DFT results

We ran PBE on CaMg2Sb2 [P-3m1] (+0.5% uniaxial strain along [11-20]) and found that its lattice parameter along the a axis is 4.690 angstrom, its c-axis length is 7.574 angstrom, its volumetric mass density is 3.812 g cm⁻³, its ⟨dNN⟩ is 2.950 angstrom, its shortest Ca–X distance (X in the first shell) is 3.275 angstrom and its first-shell Ca bond distance (max.) is 3.285 angstrom. When unstrained CaMg2Sb2 (Al2CaSi2 type, P-3m1) is measured, the density is 3.95 g/cm³ (direct density measurement). When unstrained CaMg2Sb2 (P-3m1) is measured, a = 4.66, c = 7.58 Å (diffraction).
We ran PBEsol on FeSi-type RuSi [P213] (+1.5% biaxial strain in the (001) plane) and found that its strain-induced change in total energy is 5.505 meV atom⁻¹ and its avg. in-plane stress (+ = tension) is 4.504 GPa.
When trigonal Cd2 Se1 Te1 [P3m1] (uniaxial ε_[1-100] = -3%, ε⊥ = 0) is calculated with HSE06, the calculated energy band gap is 0.74 eV.
We ran PBEsol on tetragonal O6 Pb2 Sn1 Zr1 [P4mm] and found that its electron band mass is 0.34 m_0.
When orthorhombic Hf1 O4 Sn1 [Cmmm] (under biaxial strain of +1% in the (001) plane) is calculated with PBEsol, the first-shell Hf bond distance (max.) is 2.111 angstrom and the strain perpendicular to the (001) plane is -0.635 %.
We ran rSCAN on orthorhombic Cd1 O10 Si4 Zn1 [Amm2] (remark: doubtful: it includes the strain energy of another functional's geometry) and found that its enthalpy of formation is -2.44 eV/atom.
We ran LDA on rock-salt titanium mononitride [Fm-3m] (-0.8% strain applied along the [111] axis) and found that its mean atomic volume is 9.1 Å3/atom. In the lab, unstrained TiN (Fm-3m) shows a volume of 9.51 Å³/atom (diffraction).
When orthorhombic silicon dioxide (SiO2) [Imma] is calculated with HSE06@PBE, the calculated Eg^dir is 7.153 eV. When SiO2 (P42/mnm) is measured, the optical gap is 8.75 eV (single crystal, 290 K, optical absorption threshold).
When orthorhombic C1 O8 Si3 [Fmm2] is calculated with PBE0@PBE, the calculated Eg^dir is 7.944 eV.
When an isolated sheet of As1 Ge1 Se1 (uniaxially strained in-plane by -1%, normal to a shortest lattice vector) is calculated with PBE, the ionization potential is 5.66 eV.
When tetragonal Hg1 Mg1 S2 [P-4m2] is calculated with PBEsol, the volumetric mass density is 5.018 g cm⁻³, the ⟨dNN⟩ is 2.472 angstrom, the lattice parameter along the a axis is 4.113 angstrom, the c-axis length is 5.654 angstrom and the mean bond length between the Mg site and its 4 nearest neighbours is 2.447 angstrom.
When trigonal Al1 As1 In1 P1 [P3m1] is calculated with PBE, the enthalpy of formation is -0.37 eV/atom.